Calculated properties

compound	space group	case	theory	remark	result	lab value
PdS4Zr	P2/m, No. 10	(100) in-plane biaxial strain of +2.4%, no out-of-plane cell relaxation	B3LYP	-	calculated energy gap 1.03 eV	-
CuAu-ordered GaP0.5As0.5	-	-	GFN1-xTB (tight binding)	without LO-TO splitting	highest optical phonon frequency at Γ 295 cm-1	-
C3Hf4N3Zr2	Cm, No. 8	under biaxial strain of +2.4% in the (010) plane	GGA-PBE	-	cell parameter a 17.38 Å; length of lattice vector b 3.231 Å; unit cell dimension c 5.800 Å; mass density 10.54 g cm⁻³; nearest-neighbor distance averaged over all atoms 2.295 Å; shortest Zr–neighbor distance in the first coordination shell 2.304 Å	-
Pt3Zn	Pm-3m, No. 221	same cell size and shape as Pt3Sn	CHGNet 0.3.0 (machine-learned potential)	-	v_L (polycrystal) 3.259 km s⁻¹; S-wave velocity of the polycrystalline material 0.583 km s⁻¹; Θ_D (elastic) 77.58 K	-
alpha-N4Si3	P31c, No. 159	(0001) in-plane biaxial strain of -3%, no out-of-plane cell relaxation	GGA-PBEsol	-	calculated energy gap 4.88 eV	unstrained N4Si3 (P31c): optical gap 5.6 eV (powder, diffuse reflectance edge)
Mo3S5Se3W	Pm, No. 6	uniaxial strain ∥ [010]: +2%	GGA-PBE	-	calculated energy gap 0.73 eV	-
CoNiSi4	R-3m, No. 166	under biaxial strain of +3% in the (10-10) plane	PET-MAD-S 1.6 (machine-learned potential)	-	strain energy 18.96 meV atom⁻¹; mean in-plane normal stress in the tension-positive convention 7.781 GPa	-
TiPtSi	Pnma	+1% biaxial strain in the (001) plane	GGA-PBEsol	-	cell parameter a 6.365 Å; length of lattice vector b 3.818 Å; unit cell dimension c 7.274 Å; mass density 10.19 g cm⁻³; nearest-neighbor distance averaged over all atoms 2.463 Å; shortest Ti–neighbor distance in the first coordination shell 2.625 Å	TiPtSi (Pnma): a = 6.336, b = 3.802, c = 7.337 Å (powder XRD, on the paper's own axes)